Calculated properties

r²SCAN+rVV10 gives C5H5AgN2O2 [P2_1/c] a volume of 9.4 Å³/atom. In experiments on C5H5AgN2O2 (P21/c), the volume is 10.01 Å³/atom (294 K, diffraction).

r²SCAN+rVV10 gives Cl4CsNaZn [P2_1/m] a volume of 28.0 Å³/atom.

r²SCAN predicts that CuF6MgSr [P-31c] has a hole mass (in the ab plane) of 36 m_e.

r²SCAN predicts that SrCaMg4 [F-43m] has a states at the Fermi level per eV per atom of its element (Sr 4d) of 1.18 and a states at the Fermi level per eV per atom of its element (Ca 3d) of 0.90.